{"compound": "Si₈GeCSn₆", "space_group": "Cm", "method": "GGA-PBEsol", "average volume per atom [Å^3/atom]": 23.7}
{"compound": "TiMnSb", "space_group": "Pnma", "method": "GGA-PBEsol", "average volume per atom [Å^3/atom]": 16.6}
{"compound": "Mn₅Fe₂Ni₃", "space_group": "P4/mmm", "method": "GGA-PBEsol", "average volume per atom [Å^3/atom]": 11.3}
{"compound": "CoNi₂Cu₂", "space_group": "I4mm", "method": "EAM (force field)", "average volume per atom [Å^3/atom]": 11.3}
{"compound": "Mg₂AgGaSe₃S", "space_group": "Cm", "method": "HSE06", "average volume per atom [Å^3/atom]": 24.7}
{"compound": "ordered Sn₀.₅Si₁.₅S₃", "space_group": "R3", "method": "rev-vdW-DF2", "average volume per atom [Å^3/atom]": 21.3}
{"compound": "RhPdBi4", "space_group": "P4/mmm", "method": "GGA-PBEsol", "average volume per atom [Å^3/atom]": 24.9}
{"compound": "LaY₃Hf₃", "space_group": "Amm2", "method": "HSE06", "average volume per atom [Å^3/atom]": 28.8}
{"compound": "Ac₂Cu₂O₂SeS", "space_group": "Imma", "method": "MACE-MPA-0 (machine-learned potential)", "average volume per atom [Å^3/atom]": 19.4}
{"compound": "GaAl4As2Sb3", "space_group": "I-4m2", "method": "HSE06", "average volume per atom [Å^3/atom]": 26.7}
{"compound": "Co3Ge2", "space_group": "C2/m", "method": "MACE-MPA-0 (machine-learned potential)", "average volume per atom [Å^3/atom]": 12.9}
{"compound": "CdZrBi", "space_group": "P4/nmm", "method": "BEEF-vdW", "average volume per atom [Å^3/atom]": 26.2}
{"compound": "SiS", "space_group": "Cmc2₁", "method": "rVV10", "average volume per atom [Å^3/atom]": 22.4}
{"compound": "Ag4Au5Cu6", "space_group": "R3", "method": "r²SCAN", "average volume per atom [Å^3/atom]": 16.6}
{"compound": "ordered In₀.₅Ga₀.₅S", "space_group": "I4/mcm", "method": "GGA-PBEsol", "average volume per atom [Å^3/atom]": 22.3}
{"compound": "KGaTe₂", "space_group": "C2/m", "method": "GGA-PBEsol", "average volume per atom [Å^3/atom]": 30.1}
{"compound": "Nb₁₁Mo", "space_group": "Cmmm", "method": "r²SCAN", "average volume per atom [Å^3/atom]": 17.8}
{"compound": "Y₃IrCu₂Al₃", "space_group": "P6̄2m", "method": "SevenNet-0 (machine-learned potential)", "average volume per atom [Å^3/atom]": 19.5}
{"compound": "Ta₄Nb₄Cr₁₂CoNi₃", "space_group": "C2/m", "method": "SevenNet-l3i5 (machine-learned potential)", "average volume per atom [Å^3/atom]": 13.7}
{"compound": "Sc4InSeS2", "space_group": "P2/m", "method": "r²SCAN", "average volume per atom [Å^3/atom]": 20.1}
{"compound": "AgTlS", "space_group": "Pnma", "method": "PET-MAD-S 1.6 (machine-learned potential)", "remark": "doubtful: it relaxed to a cell whose proportions differ from the given one's by over 8%", "average volume per atom [Å^3/atom]": 24.7}
{"compound": "fluorite-type PtSn₂", "method": "PET-OMAD-S (machine-learned potential)", "average volume per atom [Å^3/atom]": 22.4, "experiment": "volume 22.19 Å³/atom (diffraction)"}
{"compound": "PoSe", "space_group": "P4/mmm", "method": "GGA-PBEsol", "average volume per atom [Å^3/atom]": 29.3}
{"compound": "ordered LaSi₀.₈₇₅Ge₀.₁₂₅", "space_group": "Cm", "method": "HSE03", "average volume per atom [Å^3/atom]": 25.8}